compound	symmetry	case	theory	remark	result	observed
(110) GaP substrate covered with 2 atomic planes of AlP followed by Ca	-	-	PBEsol line-up and work functions (HSE06 valence edge cancels)	-	pinning slope S 0.12	-
BiZnO2Cl	P4/nmm	-	r2SCAN+D4	-	net magnetic moment 0.02 μB/atom	-
Pd3Cu/Ir(111) at +2% strain	-	-	VASP (RPBE)	-	d-band centre -1.89 eV; lowest exchange energy with the second layer 0.49 eV; height of OH above the scaling line -0.18 eV; overpotential of oxygen reduction 1.07 V	-
YRhGe	Pnma, #62	-	r²SCAN	-	net magnetic moment 0.00 μB/atom	-
0.65 µm of Al3InP4, doped to 1e15 cm⁻³	-	-	PBEsol	-	energy above the binaries 8.6 meV per atom	-
Mg3Pd5	Pbam, #55	-	r²SCAN	-	net magnetic moment 0.00 μB/atom	-
Sr3CrN4	Pbca, #61	-	r²SCAN	-	net magnetic moment 0.00 μB/atom	-
cesium lithium molybdate (CsLiMoO4)	I-4, #82	-	r²SCAN	-	theoretical least direct gap 5.03 eV	CsLiMoO4 (F-43m): optical gap 4.2 eV (single crystal, optical absorption edge)
InP containing 1.1×10¹⁵ zinc atoms per cm³ and subjected to +0.55% strain	-	-	VASP (PBEsol)	the next with an even envelope	splitting to the next level 22.3 meV	-
K4ZnP2	R-3m, #166	-	HSE06	-	theoretical band gap 1.63 eV	-
ThTcRuP2	Pnma, #62	-	r²SCAN	-	volume 17.9 Å³/atom	-
fourfold-coordinated vacancy adjacent to one Y dopant in polar HfO2 at Δμ(O) = −4.5 eV	-	-	our DFT code (r2SCAN, Freysoldt)	-	depth of the first electron 2.10 eV; correlation energy U 0.461 eV; binding energy 0.695 eV	-
NaCa3N	P6_3/mmc, #194	neutral N vacancy defect, under nitrogen-rich conditions	r2SCAN+rVV10	-	formation energy 2.71 eV	-
Ta7Mo2Sb	P4/nmm	-	r2SCAN+rVV10	-	formation energy -0.09 eV/atom	-
Li2SnF6	P-31m	-	r2SCAN+rVV10	or more	electrons' distance to the next band at their edge 5.00 eV; electrons' least distance to the next band, among the states near their edge 5.00 eV	-
TaAlB4	P6/mmm, #191	-	r²SCAN	-	volume 8.8 Å³/atom	-
Cs2Cu5Au13	C2/m, #12	-	PBE	-	net magnetic moment 0.00 μB/atom	-
gadolinium aluminate perovskite	-	U: 5, valence: 3	r2SCAN+U, with Gd³⁺ and U = 5 eV	-	position of the highest filled 4f level by r2SCAN+U -4.8 eV; position of the lowest empty 4f level by r2SCAN+U 7.0 eV	-
K2Li6Pd	R-3m, #166	-	r2SCAN+rVV10	-	formation energy -0.04 eV/atom	-
NdIr4B4	P4_2/n, #86	-	r²SCAN	-	formation energy -0.63 eV/atom	-
CaAlSi	P63/mmc	(10-12) surface	r²SCAN	-	surface energy 0.77 J/m2	-
In2O3: In2O3 with 4 O added, in charge state −2, structure 2bbfd9	-	-	r²SCAN	-	energy from the start -0.47 eV	-
Sr2Y2Cu13	R-3m	(0001) surface	PBE	-	surface energy 0.16 J/m2	-
Rh3Sb2Te6	R-3, #148	(10-11) surface plane	RPBE	-	adsorption energy of S by RPBE 0.25 eV	-